First-principles data

Formula; Symmetry; Case; measured; Theory; Remark; Result
Ti3CN2 (10-10); P-3m1, No. 164; 10.4 Å film; -; PBE; doubtful: it includes the strain energy of another functional's geometry; surface energy σ 3.08 J/m2
rutile chromium dioxide (100); P4_2/mnm, No. 136; 11.0 Å film; -; PBEsol; -; "nearest-neighbor distance averaged over all atoms 1.836 angstrom; geometric slab thickness excluding atomic radii 10.60 angstrom; closest atom–atom distance 1.756 angstrom"
W2PtCuAl8; P4/mmm; neutral Pt-on-Al antisite, 24-atom cell; -; PW91; -; DOS within ~0.4 eV of E_F 0.332 states/eV per atom
InAl3O6; R3, No. 146; Er substituting for In, 1 in 4; -; PBEsol; -; "total spin moment per cell 3 Bohr magnetons; maximum atom-resolved spin moment 2.877 Bohr magnetons"
Sn2S3Se; Imm2, No. 44; As substituting for S (site 2 of 3), 1 in 12; -; PBE; doubtful: it includes the strain energy of another functional's geometry; substitution energy 1.57 eV
In2AlN3 (100); Cmc2_1, No. 36; 10.2 Å film; -; HSE06@PBE; -; theoretical band gap E_g 1.93 eV
YP; I4/mmm; -; -; PBEsol; -; "DOS within ~0.4 eV of E_F 0.131 states/eV per atom; ħω_p (directional average) 2.527 eV; bare in-plane plasma frequency ω_p,ab 2.533 eV; c-axis Drude plasma frequency 2.517 eV; ρ_0λ averaged over transport directions 54.62 10⁻¹⁶ Ω m²; ab-plane ρ × λ 54.67 10⁻¹⁶ Ω m²"
BaSrZrTiO6; Pmmm, No. 47; -; -; PBE+U; -; average electron effective mass 0.63 m0
rutile vanadium dioxide (100); -; 6.8 Å film; VO2 (P21/c): work function = 4.81 eV; PBEsol; -; electron work function 5.67 eV
CdHfO3; C2/m; (001) surface, 7.1 Å film; -; r2SCAN; -; theoretical band gap E_g 3.21 eV
TiPtSe2Te2; Pm, No. 6; 2D form, 1 layer; -; optB88-vdW; -; DOS within ~0.2 eV of E_F 0.307 states/eV per atom
In2PN; P-4m2, No. 115; -; -; MACE-MPA-0 (machine-learned potential); -; "maximum phonon frequency at Γ (simulation cell) 417.9 cm-1; E_mix (ref. InP and InN, both F-43m) 118.0 meV per atom"
In3Al3SbP2As3 (10-10); P31m, No. 157; 6.2 Å film; -; r2SCAN; -; surface energy σ 0.67 J/m2
In2BrI (010); Amm2, No. 38; 11.6 Å film; -; optB88-vdW; -; ionization potential 5.30 eV
LaNiBN (100); P4/nmm, No. 129; 7.4 Å film; -; PBE; -; electron work function 2.95 eV
aluminum monoxycarbide (11-20); P-6m2, No. 187; 6.9 Å film; -; HSE06@PBE; -; conduction band minimum below the vacuum level 2.56 eV
1T-rhodium ditelluride (10-10); -; 16.9 Å film; -; PBEsol; doubtful; DOS within ~0.2 eV of E_F 0.436 states/eV per atom
Sc2AlN3 (110); I4/mmm, No. 139; 8.8 Å film; -; rev-vdW-DF2; doubtful: it includes the strain energy of another functional's geometry; surface energy σ 1.28 J/m2
rocksalt holmium nitride (001); -; 4.8 Å film; -; PBEsol; -; maximum atom-resolved spin moment 3.805 Bohr magnetons
TaNb3N4; Imm2, No. 44; -; -; PBEsol; -; volume 10.4 Å^3/atom
WSSe; P-3m1; -; WSSe (P3m1): optical gap = 1.89 eV (film, 1 layer, 4 K, reflectance contrast and photoluminescence); HSE06@PBE; -; theoretical band gap E_g 0.69 eV
C54 titanium disilicide; -; neutral vacant Ti site, 36-atom cell; -; PBE; -; DOS within ~0.4 eV of E_F 0.416 states/eV per atom
TaVO5 (100); Pmn2_1, No. 31; 5.6 Å film; -; PBE; -; ionization potential 6.38 eV
A-type scandium oxide (0001); -; 5.5 Å film; -; rigid-ion Morse (force field); -; surface energy σ 0.53 J/m2